crystal & symmetry & system & method & remark & highest zone-center phonon [cm-1] & expt. \\
\hline
NiCo2Pd & P4mm, no. 99 & - & r2SCAN & without LO-TO splitting & 267 & - \\
cinnabar mercuric telluride & - & (11-20) in-plane biaxial strain of -1% & r2SCAN & without LO-TO splitting & 176 & HgTe (zinc blende, F-43m): highest zone-centre phonon = 116 cm⁻¹ (film, 1.5 K, resonant Raman scattering) \\
Cd5Hg3S8 & P3m1, no. 156 & (0001) in-plane biaxial strain of -2% & PET-MAD-S 1.6+D3(BJ) (machine-learned potential) & without LO-TO splitting & 314 & - \\
Hg3S2Se & P63mc, no. 186 & - & PET-MAD-S 1.6 (machine-learned potential) & without LO-TO splitting & 265 & - \\
Pb4CdTe5 & I4/mmm, no. 139 & - & MACE-MPA-0 (machine-learned potential) & without LO-TO splitting & 129 & - \\
Ba2SrCaCu & P4/mmm, no. 123 & - & PBEsol & without LO-TO splitting & 184 & - \\
Hf2TaIrO8 & Cmm2, no. 35 & - & PBEsol & without LO-TO splitting & 804 & - \\
RuGa2 & Fddd, no. 70 & - & HSE06 & without LO-TO splitting & 296 & - \\